Calculated properties

AlHBr [Immm], using the TlHBr cell parameters
functional: HISS
calculated band gap: 2.7 eV

ordered PbSe₀.₅Te₀.₅ [R3̄m], (0001) plane strained biaxially by +3%
functional: HISS+SOC
calculated band gap: 0.0 eV
observed: unstrained PbSe0.5Te0.5 (alloy, Fm-3m): band gap 0.3 eV (300 K, optical gap)

ZnIn2Se4 [P-42m], +2% biaxial strain in the (001) plane
functional: LDA
calculated band gap: 0.8 eV
observed: unstrained ZnIn2Se4 (phase not stated): band gap 1.82 eV (single crystal, photoelectric measurements)

Na₂SnZrSe₃S [Pm]
functional: r2SCAN
calculated band gap: 0.0 eV

L21 Co₂FeSi, under uniaxial strain of -3.6% in the [001] direction, other dimensions fixed
functional: HSE06
calculated band gap: 0.0 eV

Ba₃SeTe₂ [Immm]
functional: optPBE-vdW
calculated band gap: 1.7 eV

LiCaAs [P63/mmc]
functional: QSGW
calculated band gap: 2.3 eV

BeCu₂PbSe₄ [I4̄2m], using the BeCu₂GeSe₄ cell parameters
functional: MS-PBEl
calculated band gap: 0.0 eV

IrIn₂ [C2/m], (001) plane strained biaxially by +3%
functional: HSE06
calculated band gap: 0.0 eV

alpha-cristobalite SiO₂ [P4₁2₁2], uniaxial strain ∥ [001]: +3%
functional: r2SCAN
calculated band gap: 6.3 eV
observed: unstrained SiO2 (amorphous, fused silica): band gap 8.9 eV

InGaS₃ [Cmc2₁]
functional: PBE0-1/3
calculated band gap: 4.1 eV
observed: InGaS3 (P61): band gap 2.73 eV (imaging spectroscopic ellipsometry)

NaPH₂ [Imm2]
functional: SOGGA
calculated band gap: 1.6 eV

Sr₂AgAuO₄ [C2/m]
functional: OFR2
calculated band gap: 0.9 eV

In4BP4Sb [R3m], at 3 GPa
functional: rVV10
calculated band gap: 0.0 eV

Ti₄Co₇Ni [P2/m], under 20 GPa
functional: HSE06
calculated band gap: 0.0 eV

Be₄IrIn [F4̄3m]
functional: MS0
remark: doubtful: the gap is so narrow that the bands may be crossed or inverted
calculated band gap: 0.1 eV

ordered Ge₀.₆Si₀.₄ [R3̄m], (0001) plane strained biaxially by +1.5%
functional: r2SCAN
calculated band gap: 0.6 eV
observed: Ge0.6Si0.4 (alloy, amorphous): optical gap 1.53 eV (film, hydrogenated (about 10 at.% H), E04 gap (absorption 10^4 cm-1), photothermal deflection spectroscopy)

Ag₅Sn [P6̄2m]
functional: HSEsol
calculated band gap: 0.0 eV

Hf₂Mo₃Cr [R3̄m]
functional: HSE06
calculated band gap: 0.0 eV

ordered TaMo₀.₅W₀.₅S₄ [P1]
functional: rVV10
calculated band gap: 0.0 eV

CoPdNi₄ [F4̄3m]
functional: vdW-DF-cx
calculated band gap: 0.0 eV

ordered Rb₀.₅K₀.₅HI₂ [I222]
functional: HISS
calculated band gap: 5.1 eV

CoNi₃F₄Br₄ [Cm]
functional: HISS
remark: not the ground state
calculated band gap: 4.2 eV

InAl₂ [C2/m]
functional: r2SCAN
calculated band gap: 0.0 eV